DFT results

[PBE] TaNbS4 [P-6m2] (remark: doubtful): density of states within about 0.4 eV of the Fermi level = 0.666 states/eV per atom
[PBE] delta′-niobium mononitride(10-10) surface, 10.2 Å thick layer (remark: doubtful: it includes the strain energy of another functional's geometry): surface energy = 2.23 J/m2
[r2SCAN+rVV10] PbI2 [P63mc], sheet, 4 layers: theoretical smallest direct gap = 2.631 eV; vs experiment: bulk PbI2 (4-layer polytype, P63mc): band gap = 2.56 eV (4.2 K)
[PBEsol] β-NaFeO2-type lithium gallium sulfide(010) surface, 11.8 Å thick layer: surface energy = 0.53 J/m2
[PBEsol+U] Sr2MnSnO6 [P-3m1]: net magnetic moment = 0.30 μB/atom
[HSE06@PBE] WMoSe3Te [Pmc21], sheet, 1 layer: theoretical smallest direct gap = 1.964 eV
[LDA] Pb6Sn4SeS3Te6 [C2]: volume = 28.7 Å³/atom
[r2SCAN] aluminum (Al) [I4/mmm], Si on a lattice site, 1/36 substitution: lattice constant a = 2.823 Å, lattice constant c = 3.978 Å, mean distance from the doped site to its 12 nearest neighbours = 2.803 Å, change in volume per atom = -0.396 %
[MACE-MPA-0+D3(BJ) (machine-learned potential)] kyanite (Al2SiO5) [P-1], Cd substituting for Al (site 3 of 4), 1/8 substitution: substitution energy = 7.13 eV
[LDA] Al5GaN4AsP [P3]: mean electron effective mass = 0.21 m_e
[PBEsol] Co2NiSn2S2 [C2/m]: volume = 15.2 Å³/atom
[optB88-vdW] ordered ZnSe0.75Te0.25 [Amm2]: volume = 25.6 Å³/atom
[rigid-ion Morse (force field)] low cristobalite (silicon dioxide): volume = 13.3 Å³/atom; vs experiment: volume = 14.40 Å³/atom (338 K, diffraction)
[HSE06] ordered Li2S0.5Se0.5 [R-3m]: theoretical widest gap near the Fermi level = 3.905 eV, theoretical gap between filled and empty levels = 3.905 eV
[MACE-MPA-0 (machine-learned potential)] silicon carbide (SiC) [Cm], (010) surface plane, 8.4 Å thick layer: surface energy = 1.14 J/m2; vs experiment: SiC (phase not stated): mean surface energy = 2.8 J/m² (ceramic)
[PBEsol] hcp magnesium metal(10-10) surface [P6_3/mmc], 11.0 Å thick layer: density of states within about 0.2 eV of the Fermi level = 0.409 states/eV per atom